{"formula": "ordered Zn0.25Cd0.75Se", "sg": "P-43m, cubic", "xc": "PET-OMat-S (machine-learned potential)", "cell volume per atom [Å^3/atom]": 28.2}
{"formula": "orthorhombic YCrO3(100) surface", "case": "11.0 Å thick film", "xc": "PBE+U", "remark": "not the ground state", "max. atomic spin moment m_s [μB]": 2.902}
{"formula": "α-GeS", "case": "2D slab, N = 3 layers", "xc": "PBE0@PBE", "calculated VBM–CBM gap [eV]": 2.58, "lab value": "GeS (Pnma): band gap 1.6 eV (nanostructure, 60 layers, absorption edge)"}
{"formula": "Ga2NAs", "sg": "Pmc21", "xc": "DFT (PBEsol)", "ΔE_f [eV/atom]": -0.25}